We ran r²SCAN on MgAuSn (space group #186) and found that its volume per atom is 22.3 Å³/atom. In experiments on MgAuSn (F-43m), the volume is 21.95 Å³/atom (diffraction).
We ran vdW-DF-C09 on InP (+1.5% biaxial strain in the (001) plane) and found that its volume per atom is 26.3 Å³/atom. In the lab, unstrained InP (F-43m) shows a volume of 25.03 Å³/atom (diffraction).
When LaZn<sub>5</sub> (space group #191) is calculated with PET-MAD-S 1.6 (machine-learned potential), the volume per atom is 17.7 Å³/atom. Measurements on LaZn5 (P6/mmm) find a volume of 18.36 Å³/atom (296 K, diffraction).
When Cu (space group Fm-3m) (-2.25% biaxial strain in the (001) plane) is calculated with PBEsol, the volume per atom is 11.1 Å³/atom. In experiments on unstrained Cu (Fm-3m), the volume is 11.81 Å³/atom (diffraction).